DFT results

GGA-PBEsol run on fcc Ag, -1.5% equibiaxial strain in (001) (remark: doubtful: the k-mesh, or the interpolation on it, may be too coarse) finished: bulk resistivity at room temperature = 1.6 micro-ohm cm [experiment: unstrained Ag (Fm-3m): resistivity 1.59 μΩ cm (bulk)]
GGA-PBEsol run on AlSb (F-43m), +1.5% uniaxial strain along [001] finished: mean atomic volume = 29.3 Å^3/atom [experiment: unstrained AlSb (F-43m): volume 28.86 Å³/atom (diffraction)]